Calculated properties

When rhombohedral CdHg2Zn2S5 (R3m, rhombohedral) (external pressure of 4 GPa) is calculated with PET-OMAD-S (machine-learned potential), the volume is 21.4 Å³ per atom. Experimentally, TaS2 (Fmm2) has a volume of 35.06 Å³/atom (diffraction). We ran r2SCAN+D3(BJ) on 1T-tantalum disulphide and found that its volume is 19.3 Å³ per atom. When BaCaSc4O8 (F-43m) is calculated with OFR2, the volume is 14.1 Å³ per atom. When RuCuAl4 (P4/mmm) (+2.25% biaxial strain in the (001) plane) is calculated with PBEsol, the volume is 16.6 Å³ per atom. When CuCd2AlTe4 (I-42m) is calculated with PBEsol, the volume is 30.2 Å³ per atom. When Mg2Cd3InCu2 (C222) is calculated with SevenNet-l3i5 (machine-learned potential) (remark: doubtful: it relaxed to a cell whose proportions differ from the given one's by over 8%), the volume is 18.6 Å³ per atom. We ran PET-OMat-S (machine-learned potential) on Ti5Co4Ag (P4/mmm) (+0.5% uniaxial strain along [110]) and found that its volume is 14.1 Å³ per atom. We ran PBEsol on triclinic Cu2Ga4S6IBr (P1, triclinic) (external pressure of 1.5 GPa) and found that its volume is 21.2 Å³ per atom. We ran PBEsol on monoclinic BaPd2S4 (P2_1/m, monoclinic) and found that its volume is 21.5 Å³ per atom. We ran r2SCAN on rhombohedral Sc2Fe3Ir (R-3m, rhombohedral) (parallel spins) (remark: doubtful) and found that its volume is 15.3 Å³ per atom. We ran PBEsol on orthorhombic Mn3Co4Al (Cmmm, orthorhombic) (biaxial ε∥ = +0.75%, (001) plane) and found that its volume is 11.2 Å³ per atom. We ran Stillinger-Weber (force field) on monoclinic Cd6S2Se3Te (Pm, monoclinic) and found that its volume is 27.7 Å³ per atom. We ran PBEsol on tetragonal Ba2Y2O4IBr (P4mm, tetragonal) and found that its volume is 22.6 Å³ per atom. We ran r2SCAN+SOC on tetragonal La2Pd4In3Si (P-4m2, tetragonal) and found that its volume is 21.8 Å³ per atom. We ran r2SCAN on hexagonal Cr2CN (P-6m2, hexagonal) and found that its volume is 8.2 Å³ per atom. We ran MACE-MPA-0 (machine-learned potential) on Ba2Ag2Bi2Se3S3 (Pm) and found that its volume is 28.7 Å³ per atom. We ran MACE-MPA-0 (machine-learned potential) on hexagonal BaCo2Si (P6_3/mmc, hexagonal) and found that its volume is 20.5 Å³ per atom. We ran r2SCAN on triclinic HfTiMo2O10 (P-1, triclinic) (+2.4% [001] uniaxial strain) and found that its volume is 15.5 Å³ per atom. When monoclinic Ir7NiGe4 (C2/m, monoclinic) is calculated with optPBE-vdW, the volume is 14.7 Å³ per atom. We ran BEEF-vdW on monoclinic VNO2F6 (C2/m, monoclinic) and found that its volume is 14.0 Å³ per atom. We ran HSE06+D3 on monoclinic C7H4Br2O (P2_1, monoclinic) and found that its volume is 13.8 Å³ per atom. When tetragonal Ba2TiSnO6 (P4/mmm, tetragonal) (-0.75% [001] uniaxial strain) is calculated with PBEsol, the volume is 13.2 Å³ per atom. We ran r2SCAN on orthorhombic Ti2Ru7 (Fmmm, orthorhombic) and found that its volume is 14.6 Å³ per atom. Experiment gives AuSO4 (Pbca) a volume of 14.71 Å³/atom (diffraction). We ran r2SCAN on tetragonal gold(II) sulfate (AuSO4) (I-4, tetragonal) and found that its volume is 13.3 Å³ per atom. When tetragonal Au4Ag4Ge (I4/mmm, tetragonal) is calculated with OFR2, the volume is 17.0 Å³ per atom. In experiments on PdTe (P63/mmc), the volume is 21.17 Å³/atom (diffraction). We ran SevenNet-l3i5 (machine-learned potential) on NiAs-type palladium monotelluride and found that its volume is 22.1 Å³ per atom. We ran PBEsol on trigonal HgMg3S3Te (P3m1, trigonal) and found that its volume is 25.7 Å³ per atom. We ran r2SCAN+D3(BJ) on monoclinic C10H10Br4N2Pt (C2/m, monoclinic) and found that its volume is 12.5 Å³ per atom. We ran PBEsol on monoclinic La3In4Ge2 (C2/m, monoclinic) (biaxial ε∥ = -1.5%, (001) plane) and found that its volume is 25.9 Å³ per atom. Experimentally, unstrained YSi2 (P6/mmm) has a volume of 17.71 Å³/atom (diffraction). When ThSi2-type YSi2 (I41/amd) (+1.2% biaxial strain in the (001) plane) is calculated with PET-OMat-S (machine-learned potential), the volume is 19.4 Å³ per atom. We ran r2SCAN+SOC on rhombohedral AgCu2Al4 (R-3m, rhombohedral) and found that its volume is 16.6 Å³ per atom. We ran PET-OMAD-S+D3(BJ) (machine-learned potential) on monoclinic Ca4Zn2As2BiSb (Cm, monoclinic) and found that its volume is 24.1 Å³ per atom.